First-principles data

| Crystal | Symmetry | Case | Method | Result | observed |
|---|---|---|---|---|---|
| VCo2 | P-3m1, trigonal | constrained to the VCr2 lattice | DFT-PBEsol | mean distance to the nearest neighbour 2.419 Å; mean distance from the Co site to its 12 nearest neighbours 2.592 Å | - |
| L10 CoPt | P4/mmm, tetragonal | antiferromagnetic order between adjacent (100) planes | DFT-r2SCAN | net magnetic moment 0.00 μB/atom | CoPt (P4/mmm): net moment = 1.2 μB/atom |
| CdGa2Bi2 | Cmmm | - | DFT (LDA) | density of states within about 0.2 eV of the Fermi level 0.496 states/eV per atom | - |
| Nb2WMoS8 | Pmm2, orthorhombic | +2% (010) biaxial strain | r2SCAN+rVV10 | lattice constant a 3.323 Å; lattice constant b 11.98 Å; lattice constant c 5.764 Å; density 5.225 g/cm³; mean distance to the nearest neighbour 2.450 Å; shortest distance from Mo to its first shell of neighbours 2.442 Å | - |
| Nb2Se5 | Pbam, orthorhombic | under an applied pressure of 2 GPa | DFT-PBEsol | density 5.220 g/cm³; mean distance to the nearest neighbour 2.444 Å; shortest distance from Nb to another atom 2.432 Å | - |
| SrFeCO2 | P4/mmm | - | DFT-PBEsol | net magnetic moment 0.34 μB/atom | - |
| AgCu2Sn | F-43m, cubic | - | PET-OMat-S (machine-learned potential) | formation energy 0.12 eV/atom | - |
| Sc2V2NiCu | P4/mmm, tetragonal | - | DFT-PBEsol | density of states within about 0.2 eV of the Fermi level 0.912 states/eV per atom | - |
| Y2InGaO6 | P-6m2, hexagonal | - | DFT-PBEsol | lattice constant a 3.590 Å; lattice constant c 11.81 Å; density 5.776 g/cm³; mean distance to the nearest neighbour 2.059 Å; shortest distance from Y to its first shell of neighbours 2.274 Å; longest distance from Y to its first shell of neighbours 2.295 Å | - |
| ordered GeS0.25Se0.75 | Pm, monoclinic | - | rev-vdW-DF2 | volume 22.8 Å³/atom | - |
| ZrAlB4 | Pmmm | - | RPBE | density of states within about 0.2 eV of the Fermi level 0.158 states/eV per atom | - |
| CsCl-type MgSc | - | CsCl-type input structure | DFT-PBE | density of states within about 0.4 eV of the Fermi level 1.083 states/eV per atom; energy relative to the CuPt type structure -49.89 meV/atom | - |